hexagonal Cs2AgAuTe2 [P-6m2] by r2SCAN meta-GGA (remark: without LO-TO splitting) => top optical phonon 135 cm-1
tetragonal BNH2 [P4_32_12] by HSE06+D3(BJ) (remark: without LO-TO splitting) => top optical phonon 3649 cm-1; vs measured: highest zone-centre phonon 3442 cm⁻¹ (105 K, ATR infrared spectroscopy)